r2SCAN predicts that Y4Mg5Al3 [P-6m2] has a shear modulus of 38 GPa and a Young's modulus of 93 GPa.

r2SCAN gives Sc2Rh5B2 [Pbam] a density of 8.29 g/cm³, an energy above competing phases of 51 meV/atom, a cohesive energy of 6.07 eV/atom and a states at Fermi level of 0.31 per eV per atom.

r2SCAN+rVV10 predicts that SrIn2Te2Br2 [P3m1] has a formation energy of -1.25 eV/atom.

r2SCAN+rVV10 gives Tl2Ba2Se3 [No. 166] an energy above competing phases of 19 meV/atom.

r2SCAN gives Lu2NpSc2Pt5 [No. 63] a density of 13.51 g/cm³, an energy above competing phases of 29 meV/atom, a cohesive energy of 6.21 eV/atom and a states at Fermi level of 0.62 per eV per atom.

r2SCAN+rVV10 gives Rb2Sr2NF3 [No. 166] a calculated band gap of 1.20 eV.

r2SCAN predicts that TlAsTeO6 [No. 163] has a volume of 15.5 Å³/atom.

r2SCAN with independent particles and HSE06's gap gives Hf(AsO4)Cl [No. 129] (gap: HSE06, wavelength: 589, thickness: 500) an electronic permittivity by independent particles of 3.16.

r2SCAN+rVV10 predicts that CoS [F-43m] has a density of 4.04 g/cm³ and a cohesive energy of 4.40 eV/atom. In experiments on CoS (P63/mmc), the density is 5.95 g/cm³ and the cohesive energy is 805 kJ/mol (heats of formation).

HSE06 predicts that Li2TiSe2 [No. 164] has a calculated band gap of 2.08 eV.

r2SCAN+U+rVV10 predicts that RbWBr6 [No. 15] has a spin polarisation of a current along its best direction of 0.0 %, a largest altermagnetic splitting of 0.00 eV, a mean altermagnetic splitting of 0.000 eV and a lead of the best altermagnetic order over the best other of 0.0 meV per magnetic atom.

r2SCAN+U gives Sr2FeAlO5 [No. 1] a formation energy of -2.85 eV/atom.

r2SCAN+rVV10 gives ordered Rb0.75Li0.25BeAs [No. 164] a calculated band gap of 1.13 eV.

HSE06 predicts that SrTe2 [No. 140] has a calculated band gap of 0.89 eV.

HSE06 gives ReO3-type uranium trioxide a volume of 17.3 Å³/atom. As measured, it has a volume of 18.06 Å³/atom (diffraction).

r2SCAN+U predicts that KCoCl4 [No. 22] has a largest atomic moment of 2.86 μB, a magnetisation of 0.00 T and a lead of parallel spins over the best other order of -9 meV per magnetic atom.

r2SCAN predicts that KMgFe4As4 [No. 123] has a density of 5.11 g/cm³, a cohesive energy of 3.50 eV/atom and a states at Fermi level of 0.19 per eV per atom.

PBEsol+DMFT at 600 K with a fixed double counting, paramagnetic gives Li2Fe3Ni9BP6 [P-6] (double counting: fixed, kelvin: 600) a paramagnet's gap by DMFT of 0.0 eV, a mass enhancement by DMFT of 2.1, an electronic heat capacity coefficient γ by DMFT, per formula unit of 84.2 mJ/(mol K²), a paramagnet's largest lasting local moment along one axis by DMFT of 1.2 μB and a largest instantaneous local moment along one axis by DMFT of 2.11 μB.

r2SCAN+rVV10 predicts that Mg2MnPBr3 [No. 156] has a formation energy of -1.32 eV/atom.

r2SCAN predicts that NiPd3Zn [No. 65] has a density of 10.65 g/cm³, an energy above competing phases of 64 meV/atom, a cohesive energy of 3.91 eV/atom and a states at Fermi level of 0.60 per eV per atom.

PBE predicts that Li2SnS3 [No. 36] has a volume of 22.8 Å³/atom. Experiment gives Li2SnS3 (C2/c) a volume of 18.06 Å³/atom (296 K, diffraction).

r2SCAN gives L12 MnNi3 [No. 221] a formation energy of -0.20 eV/atom.

HSE06 predicts that Ca2CdAs2 [No. 36] has a calculated band gap of 1.58 eV. Experimentally, it has a band gap of 1.0 eV (UV/vis absorption).

PET-MAD gives AlVO4 (aluminum vanadate) [No. 82] (temperature: 1200) a mean linear thermal expansion from 300 K to 1200 K in dynamics under a universal potential of -11.9 10⁻⁶/K and a largest less least expansion among the cell's axes, from 300 K to 1200 K, in dynamics under a universal potential of 0.9 10⁻⁶/K.